First-principles data

Task: estimate the LAK result for CdAlGaTe4 in I-4.
Answer: conduction-band effective mass 0.57 m_e

Task: estimate the SCAN result for PdCrO2 in C2/m.
Answer: N(E) within ~0.4 eV of EF 0.153 states/eV per atom and maximum atom-resolved spin moment 2.768 μB
In the lab, PdCrO2 (R-3m) shows an ordered moment of 2.2 μB (for Cr, at 2 K, by neutron diffraction, on a single crystal).